Calculated properties

We ran r2SCAN on tetragonal In3Sc2Sr in P4/mmm, tetragonal and found that its atomic volume is 25.6 Å³/atom.

We ran PET-MAD-S 1.6 (machine-learned potential) on tetragonal Zn2PdNb in P4/mmm, tetragonal and found that its atomic volume is 14.9 Å³/atom.

When monoclinic SnTa2O6 in C2/m, monoclinic is calculated with HSE06, the atomic volume is 14.6 Å³/atom. Experimentally, SnTa2O6 (Cc) has a volume of 12.85 Å³/atom (diffraction).

We ran r2SCAN on tetragonal GeSi2 in I4_1/amd, tetragonal and found that its atomic volume is 20.9 Å³/atom.

When monoclinic GaCo3Fe2 in C2/m, monoclinic is calculated with r2SCAN, the atomic volume is 11.6 Å³/atom.

When orthorhombic BiMgSr2P in Cmc2_1, orthorhombic is calculated with PET-OMat-S (machine-learned potential), the atomic volume is 31.5 Å³/atom.

When tetragonal Sn2CdZnAs4 in I-4, tetragonal is calculated with r2SCAN, the atomic volume is 26.8 Å³/atom.

We ran PBEsol on Pd3C in P6322 and found that its atomic volume is 12.8 Å³/atom.

When CoIr7Ge8 in R3 is calculated with PBEsol, the atomic volume is 14.1 Å³/atom.

When monoclinic In2PSb in C2, monoclinic is calculated with PBEsol, the atomic volume is 29.7 Å³/atom.

When orthorhombic Al6NiRh5 in Immm, orthorhombic is calculated with PBEsol, the atomic volume is 12.9 Å³/atom.

When orthorhombic Zn4CdS5 in Imm2, orthorhombic is calculated with HSE06, the atomic volume is 21.0 Å³/atom.

When Zn2CdS3 in Cmc21 is calculated with PBEsol, the atomic volume is 20.9 Å³/atom.

We ran PBEsol on XA-type CoFe2Si and found that its atomic volume is 10.6 Å³/atom.

When tetragonal PbSnIn2Pt4Ba4Ge8 in I4mm, tetragonal is calculated with MACE-MPA-0 (machine-learned potential), the atomic volume is 24.3 Å³/atom.

When Sc5ZrRh6 in Cmmm is calculated with r2SCAN+rVV10, the atomic volume is 16.6 Å³/atom.

We ran r2SCAN on orthorhombic Ag6Ti2ZrHf3 in Cmm2, orthorhombic and found that its atomic volume is 18.6 Å³/atom.

When orthorhombic Sn2AuAgSc2S8 in Imm2, orthorhombic is calculated with MACE-MPA-0+D3(BJ) (machine-learned potential), the atomic volume is 21.6 Å³/atom.

We ran PBEsol on orthorhombic KNOF2 in Pnma, orthorhombic and found that its atomic volume is 15.3 Å³/atom.

We ran r2SCAN on orthorhombic TiSnAg2Te4 in Fmm2, orthorhombic and found that its atomic volume is 33.5 Å³/atom.

We ran HSE06 on orthorhombic cadmium telluride in Pnma, orthorhombic and found that its atomic volume is 36.4 Å³/atom. As measured, CdTe (F-43m) has a volume of 34.01 Å³/atom (diffraction).

We ran PBEsol on BaSr3Mg4Ag4 in Amm2 and found that its atomic volume is 28.2 Å³/atom.

When tetragonal Ga3NbTi4 in I4/mcm, tetragonal is calculated with SevenNet-0 (machine-learned potential), the atomic volume is 16.7 Å³/atom.

When monoclinic Nb2Ta2Li3CsS12 in C2/m, monoclinic is calculated with MACE-MPA-0 (machine-learned potential), the atomic volume is 20.6 Å³/atom.